Computed values

Calculations on a sheet of VPt2SSe5 with HISS yield a theoretical largest energy gap near the Fermi level of 1.411 eV, a theoretical gap between the highest occupied and lowest unoccupied levels of 1.411 eV and a max. atomic spin moment ms of 1.256 μB.
With GGA-PBEsol, we obtain for substitutional F on the O site (3-fold site) in CoSO4 (cobalt sulfate) [Pnma, No. 62] (1 in 32) (remark: not the ground state; doubtful) a theoretical largest energy gap near the Fermi level of 0.536 eV.
Calculations on a neutral N vacancy (4-fold site) in Al3NP2 [P3m1] (36-atom cell) with PBEsol+D3 yield a theoretical largest energy gap near the Fermi level of 0.257 eV and a theoretical gap between the highest occupied and lowest unoccupied levels of 0.000 eV.
Calculations on a neutral Mg-on-Mn antisite in Mg3MnN3 [P3] (42-atom cell) with GGA-PBEsol yield a theoretical largest energy gap near the Fermi level of 0.631 eV and a theoretical gap between the highest occupied and lowest unoccupied levels of 0.000 eV.
With HSE, we obtain for substitutional S on the P site in Zn2Si2PAs3 [C2, No. 5] (1 in 4) (remark: doubtful: the k-mesh, or the interpolation on it, may be too coarse) a theoretical largest energy gap near the Fermi level of 1.454 eV.
Calculations on Pb7S5SeTe [Cm, No. 8] with HSE yield a theoretical largest energy gap near the Fermi level of 0.878 eV and a theoretical gap between the highest occupied and lowest unoccupied levels of 0.878 eV.
Calculations on substitutional Te on the Se site in ZnHgSSe [P2221, No. 17] (12.5% Te) with r²SCAN yield a theoretical largest energy gap near the Fermi level of 0.537 eV and a theoretical gap between the highest occupied and lowest unoccupied levels of 0.537 eV.
With HSE12s, we obtain for SrGeO3 (strontium germanate) [Pm-3m, No. 221] a theoretical largest energy gap near the Fermi level of 2.775 eV and a theoretical gap between the highest occupied and lowest unoccupied levels of 2.775 eV. In the lab, it shows a band gap of 2.7 eV (cubic perovskite).
With HISS, we obtain for a neutral In antisite on the Ga site (site 1 of 2) in ordered In0.5Ga0.5N [Amm2, No. 38] (32-atom cell) a theoretical largest energy gap near the Fermi level of 2.132 eV and a theoretical gap between the highest occupied and lowest unoccupied levels of 2.132 eV. Measurements on In0.5Ga0.5N (alloy, wurtzite, P63mc) find a band gap of 1.75 eV (film, 295 K, optical absorption).
Calculations on a neutral La self-interstitial in CoLaPoO6 [P312, No. 149] (27-atom cell) with r²SCAN yield a theoretical largest energy gap near the Fermi level of 0.898 eV and a theoretical gap between the highest occupied and lowest unoccupied levels of 0.000 eV.
Calculations on Li substituting for In in chalcopyrite CuInS2 [I-42d] (12.5% Li) with WC yield a theoretical largest energy gap near the Fermi level of 0.257 eV and a theoretical gap between the highest occupied and lowest unoccupied levels of 0.000 eV. In the lab, undoped CuInS2 (I-42d) shows a band gap of 1.5 eV (optical absorption and thermoreflectance).
Calculations on Ga substituting for Cd (next to 1 S, 2 Se and 1 Te) in Cd5SSeTe3 [P1] (1 in 15) with r²SCAN yield a theoretical largest energy gap near the Fermi level of 0.535 eV and a theoretical gap between the highest occupied and lowest unoccupied levels of 0.000 eV.
Calculations on a neutral As antisite on the Al site (site 2 of 2) in Al3In2P2As3 [C2, No. 5] (30-atom cell) with r²SCAN yield a theoretical largest energy gap near the Fermi level of 0.742 eV and a theoretical gap between the highest occupied and lowest unoccupied levels of 0.742 eV.
Calculations on a neutral Cd monovacancy in Zn2CdMgO4 [Cmmm, No. 65] (32-atom cell) with HSE yield a theoretical largest energy gap near the Fermi level of 2.164 eV, a theoretical gap between the highest occupied and lowest unoccupied levels of 0.000 eV, a M_tot per cell of 2 μB and a max. atomic spin moment ms of 0.196 μB.
With HISS, we obtain for Sn2As2Te5 [P-3m1, No. 164] a theoretical largest energy gap near the Fermi level of 0.306 eV and a theoretical gap between the highest occupied and lowest unoccupied levels of 0.306 eV.
Calculations on Mg3MoO6 [R-3] with DD-RSH-CAM yield a theoretical largest energy gap near the Fermi level of 5.202 eV and a theoretical gap between the highest occupied and lowest unoccupied levels of 5.202 eV.
With HSE, we obtain for zircon-type bismuth vanadate a theoretical largest energy gap near the Fermi level of 3.714 eV and a theoretical gap between the highest occupied and lowest unoccupied levels of 3.714 eV.
With vdW-DF3-opt2, we obtain for a neutral Te monovacancy in ordered Cs1.5Rb0.5Te [P-4m2, No. 115] (24-atom cell) a theoretical largest energy gap near the Fermi level of 1.176 eV and a theoretical gap between the highest occupied and lowest unoccupied levels of 0.348 eV.
With HSE, we obtain for substitutional Ge on the Zn site in hexagonal zinc metatitanate (1 in 8) (remark: doubtful) a theoretical largest energy gap near the Fermi level of 2.690 eV. Measurements on undoped ZnTiO3 (R-3) find a band gap of 3.06 eV.
Calculations on a neutral Se vacancy (site 6 of 6) in a sheet of SnPt3S2Se6 (36-atom cell) with r2SCAN+D3(BJ) yield a theoretical largest energy gap near the Fermi level of 0.621 eV and a theoretical gap between the highest occupied and lowest unoccupied levels of 0.621 eV.
Calculations on substitutional Pb on the Si site in magnesium metasilicate post-perovskite [Cmcm, No. 63] (25% Pb) with HSE yield a theoretical largest energy gap near the Fermi level of 3.035 eV and a theoretical gap between the highest occupied and lowest unoccupied levels of 2.731 eV. Experimentally, undoped MgSiO3 (enstatite, Pbca) has a band gap of 8.8 eV (300 K, normal-incidence specular reflectance).
With HSE, we obtain for a neutral Te monovacancy (site 2 of 5) in ordered Mg0.4Cd0.6Te [Cm, No. 8] (30-atom cell) a theoretical largest energy gap near the Fermi level of 2.226 eV and a theoretical gap between the highest occupied and lowest unoccupied levels of 2.226 eV. When Mg0.4Cd0.6Te (alloy, F-43m) is measured, the band gap is 2.35 eV (film, 5 K).
With rVV10, we obtain for a neutral Nb monovacancy in NbSeBr3 [P2/c, No. 13] (40-atom cell) (remark: doubtful) a theoretical largest energy gap near the Fermi level of 0.326 eV.
With GGA-PBEsol, we obtain for Zn substituting for Li (3-fold site) in Li2TiTeO6 [R3] (1 in 8) a theoretical largest energy gap near the Fermi level of 2.266 eV and a theoretical gap between the highest occupied and lowest unoccupied levels of 0.000 eV. Experiment gives undoped Li2TiTeO6 (Pnn2) a band gap of 3.67 eV.